Calculated properties

formula  symmetry  system  experiment  theory  remark  result
olivine iron phosphate  -  ion: H, by: interstitial, directions: 3  -  r²SCAN+U (on a learned potential's structures, which DFT didn't relax again where its forces were small, with any size correction from that potential's own relaxations)  -  3D percolation barrier for interstitial H migration 1.006 eV
monoclinic B₃₆CuV₁₂  P2/m, no. 10  non-spin-polarized  -  r²SCAN  -  density 4.65 g/cm3; energy of cohesion 6.25 eV per atom; density of states at the Fermi energy 0.18 per eV per atom
orthorhombic Cd₃Dy₂  Cmcm, no. 63  -  -  r²SCAN  -  incompressibility 59 GPa
tetragonal AlGe₇Ti₄  I4̄m2, no. 119  -  -  r²SCAN  -  shear modulus G 88 GPa; modulus of elasticity 212 GPa
CGaMo₂ MAX phase  -  Fe at an interstitial site  -  r²SCAN  with the framework broken  single-atom iron binding energy in the host -1.40 eV
orthorhombic ordered Cd₀.₇₅Zn₀.₂₅S  Pmn2₁, no. 31  (010) facet  -  r²SCAN  on (010), nearest to Cd and S  activation barrier Ea for dissociative adsorption of H₂(g) calculated with the r2SCAN functional 0.836 eV; energy barrier for H₂ dissociation from the molecularly adsorbed state (r²SCAN) 0.91 eV; r2SCAN saddle-point energy for H₂ dissociation 0.84 eV; r²SCAN co-adsorption energy of adjacent H₂ fragments 0.48 eV
KZnSb  P4/nmm  -  KZnSb (P63/mmc): volume 31.24 Å³/atom (diffraction)  r²SCAN+rVV10  -  V/N 28 Å³/atom
tetragonal AgAlSc₄Si₄  P4/m, no. 83  -  -  a learned potential, harmonic, on a structure that the potential relaxed and DFT didn't  -  MLIP-predicted lowest ω_opt(Γ) (< 0 if imaginary) 86 cm-1; ω_max(Γ) (MLIP, no LO-TO splitting) 446 cm-1; lowest cell-doubling zone-boundary phonon frequency (MLIP, imaginary modes shown as negative) 68 cm-1; MLIP minimum phonon frequency ω_min (negative if imaginary, otherwise 0) 0 cm-1; maximum phonon frequency (machine-learning potential) 450 cm-1; average phonon frequency from a machine-learning interatomic potential 239 cm-1
monoclinic Ca₂INaO₆  P2₁/c, no. 14  (011) facet  -  r²SCAN+rVV10  -  electron affinity (semilocal DFT) 1.40 eV; ionisation potential from a semi-local functional 5.24 eV
monoclinic AgCdGaTe₃  Cm, no. 8  -  -  r²SCAN  -  density 5.78 g/cm3; energy relative to competing phases 21 meV atom⁻¹; energy of cohesion 2.66 eV per atom
CrB-type GaSc  -  non-spin-polarized  -  r²SCAN+rVV10  -  ΔHf -0.7 eV per atom
La6WO12  R-3  -  -  r²SCAN+rVV10  -  incompressibility 136 GPa
pseudowollastonite-type strontium metasilicate  -  -  SrSiO3 (Pm-3m): bulk modulus 211 GPa (diamond-anvil cell P-V data)  r²SCAN+rVV10  -  incompressibility 83 GPa
monoclinic O₁₁S₂V₂  C2/c, no. 15  -  O11S2V2 (P21/c): volume 13.47 Å³/atom (diffraction)  r²SCAN  -  V/N 12 Å³/atom
monoclinic Cd₂CuGaS₄  Cm, no. 8  -  -  r²SCAN  -  shear modulus G 23 GPa; modulus of elasticity 61 GPa
Zr3Te2  I4/mmm  -  -  r²SCAN+rVV10  -  ΔHf -0.9 eV per atom
Lu15Cu16WO48  Cm  -  -  r²SCAN+U  -  V/N 11 Å³/atom
monoclinic Ag₂CdSiTe₄  Pc, no. 7  (010) facet  -  r²SCAN  -  surface energy 0.2 J/m²
RbCuPdSe5  P21/m  -  -  r²SCAN  -  ΔHf -0.5 eV per atom
cubic Ca₆O₈Si  Fm3̄m, no. 225  (100) facet  -  r²SCAN  with the H2O split  cation-site H₂O adsorption energy -1.05 eV
rhombohedral Bi₃Te₄  R3̄m, no. 166  (0001) facet  -  GGA-PBEsol  -  vacuum work function 4.4 eV
Cd2V2O7  C2/m  -  -  derived from HSE06, and from the study of self-trapping (r²SCAN, with the carrier's self-interaction removed), with any spin-orbit correction  -  theoretical bandgap with any SOC correction, minus the depth of the hole polaron level 2.65 eV
tetragonal PdZr₂  I4/mcm, no. 140  neutral Pd vacancy, under palladium-rich conditions  -  r²SCAN  -  defect formation enthalpy ΔHf 2.6 eV
monoclinic Lu₂Mo₄O₁₅  P2₁/c, no. 14  (111) facet  -  r²SCAN  -  surface energy 0.5 J/m²